Computed values

When Pt6GaAs (#123) is calculated with PW91, the density of states within about 0.2 eV of the Fermi energy is 0.702 states/eV per atom.
When Zr3TiPt4Si4 (#6) (-1% equibiaxial strain in (001)) is calculated with PET-MAD-S 1.6 (machine-learned potential), the strain energy is 2.966 meV per atom and the avg. in-plane stress (+ = tension) is -3.034 GPa.
We ran WC on Ba3TaTi2O9 (#123) (+2% equibiaxial strain in (001)) and found that its density of states within about 0.4 eV of the Fermi energy is 0.193 states/eV per atom.
We ran r²SCAN on beta-beryllia (+1% equibiaxial strain in (001)) and found that its strain energy is 1.840 meV per atom and its avg. in-plane stress (+ = tension) is 4.199 GPa.
We ran HSE06 on thallium indium sulfide-III and found that its theoretical E_gap is 0.76 eV. As measured, TlInS2 (monoclinic layered, C2/c) has a band gap of 2.23 eV (300 K, optical measurements).
When InTe (R3m) is calculated with PBE+D3(BJ), the theoretical E_gap is 0.21 eV. In experiments on InTe (tetragonal TlSe-type, I4/mcm), the band gap is 0.4 eV (77 K, scanning tunnelling spectroscopy).
We ran BLYP on Co3In2Te2 (#166) (FM ordering) and found that its magnetic moment is 0.31 μ_B/atom.
We ran PBEsol on Mg4TeO7 (#216) (-3.6% equibiaxial strain in (001)) (remark: doubtful) and found that its hole effective mass (harmonic mean over directions) is 1.854 m₀.